Compound, Space group, Case, Theory, Remark, Result, experiment
Mo₅NbTi₂, I4/mmm, "neutral molybdenum-site vacancy (next to 2 Mo, 2 Nb and 4 Ti), 32-atom host supercell", PBEsol, -, density of states within about 0.4 eV of the Fermi level 1.005 states/eV per atom, -
HfO₈SiZr₂, I-4, -, PBEsol, -, volume 10.6 Å³/atom, -
Zr4VCN4, I4mm, "(110) surface, 4.5 Å film", PBEsol+DMFT, -, computed band gap 0.00 eV, -
Sc2In3GaN6, C2/m, -, rMS-RPBEl, doubtful: the cell's symmetry or starting geometry may have kept it from a lower structure, computed widest gap near the Fermi level 0.480 eV; computed gap between filled and empty levels 0.480 eV, -
GePd₃Si₂Y₃, P-62m, -, r2SCAN, -, density of states within about 0.4 eV of the Fermi level 0.495 states/eV per atom, -
BaMgO₇Si₂Sr, P2₁, -, vdW-DF-C09, doubtful: it includes the strain energy of another functional's geometry, energy of mixing from Ba2MgSi2O7 and Sr2MgSi2O7 in the P-421m structure 0.449 meV/atom, -
Al₅Ni₃PtRu (110), P4mm, 6.3 Å thick layer, HSE06, -, computed band gap 0.00 eV, -
germanium telluride, P3m1, "two-dimensional crystal, 2 monolayers", HSE06, -, computed smallest direct gap 2.041 eV, -
NiSc₃Zn₂ (010), Cmmm, 6.9 Å thick layer, rVV10, doubtful: it includes the strain energy of another functional's geometry, surface energy 1.51 J/m2, -
CuKS (001), Pnma, 9.3 Å thick layer, PET-OMat-S (machine-learned potential), -, surface energy 0.35 J/m2, -
Ca₈Y (001), I4/mmm, 8.2 Å thick layer, r2SCAN, -, mean distance to the nearest neighbour 3.750 Å; distance between the film's outermost nuclei 5.514 Å; shortest distance between two atoms 3.540 Å, -
Pt₂S₈SnZr, P3m1, "neutral sulfur-site vacancy (site 5 of 8), pure-element reservoirs, 36-atom supercell", HSE06, doubtful: it includes the strain energy of another functional's geometry, defect formation energy 1.96 eV, -
Ag₂GeMgO₄, I-4, -, vdW-DF-C09, -, volume 13.8 Å³/atom, -
Cs₂H₆Si, P-3m1, -, PBEsol, without LO-TO splitting, top optical phonon 1743 cm-1, -
3R-copper gallium oxide, -, "copper-site silver, 25% Ag doping", HSE06, -, lattice constant a 2.990 Å; lattice constant c 17.53 Å; mean distance from the doped site to its 2 nearest neighbours 2.027 Å; change in volume per atom 2.457 %, -
AuInLu (10-10), P-62m, 13.3 Å thick layer, r2SCAN, -, computed band gap 0.00 eV, -
Al₄Ge₂LaNi, R-3m, -, PET-OMat-S (machine-learned potential), -, energy of formation -0.49 eV/atom, -
CuO₁₄S₂ScTe₂Y, P1, -, r2SCAN, -, energy of formation -1.99 eV/atom, -
NbO₈TiW₂ (100), Cmm2, 10.1 Å thick layer, PBEsol, -, density of states within about 0.2 eV of the Fermi level 0.376 states/eV per atom, -
Cu₂LuSi₂ (100), I4/mmm, 7.7 Å thick layer, r²SCAN-L, doubtful, density of states within about 0.2 eV of the Fermi level 0.455 states/eV per atom, -
La₃Sb₄Y, Cmmm, "neutral antimony-site vacancy (next to 5 La and 1 Y), pure-element reservoirs, 32-atom supercell", r2SCAN, -, defect formation energy 3.49 eV, -
AlCoGa₄, I4/mcm, "neutral aluminum antisite on the gallium site, 24-atom host supercell", HSE06, -, density of states within about 0.4 eV of the Fermi level 0.300 states/eV per atom, -
aluminum antimonide (110), P4₂/mnm, 13.3 Å thick layer, PBEsol, -, computed band gap 0.59 eV, "bulk AlSb (phase not stated): band gap 1.6 eV (indirect, conduction minimum at X)"
Mg6InAl, P4/mmm, -, HSE06, -, density of states within about 0.4 eV of the Fermi level 0.374 states/eV per atom, -
InNbO₃, R-3, -, SevenNet-0 (machine-learned potential), doubtful: it includes the strain energy of another functional's geometry, energy of formation -2.03 eV/atom, -
In₂MgO₆V, R3, "neutral vanadium antisite on the magnesium site, 40-atom host supercell", HSE06, -, density of states within about 0.4 eV of the Fermi level 0.057 states/eV per atom; spin polarisation near the Fermi level 99.89 %; net spin moment of the cell 7 μB; largest spin moment on one atom 1.638 μB, -
Al₄Ni₂PtRu, P4mm, "neutral ruthenium-site vacancy, pure-element reservoirs, 32-atom supercell", PET-OMat-S (machine-learned potential), -, defect formation energy 1.81 eV, -
disilicon carbide (110), P2/m, 7.7 Å thick layer, r2SCAN, -, surface energy 1.65 J/m2, -
ZnO, Pbca, "neutral Zn interstitial, 32-atom cell", HSE06, -, computed widest gap near the Fermi level 1.651 eV; computed gap between filled and empty levels 1.651 eV, "undoped ZnO (P63mc): band gap 3.37 eV (powder, 10 K, photoluminescence)"
BiGaSnTe, R3m, "neutral bismuth antisite on the gallium site, 28-atom host supercell", rVV10, -, density of states within about 0.4 eV of the Fermi level 0.170 states/eV per atom, -
Ge₆STe₅, P1, "neutral lithium in an interstitial position, pure-element reservoirs, 24-atom supercell", PBEsol, -, defect formation energy -0.40 eV, -
V3CoGaSe8, R3m, "As substituting for Se (next to 1 Ga and 3 V), 1 in 16", PBEsol, "doubtful: the average over energy may be far from the value at the Fermi level itself, and can even change the other way", density of states within about 0.4 eV of the Fermi level 0.550 states/eV per atom; spin polarisation near the Fermi level -5.85 %, -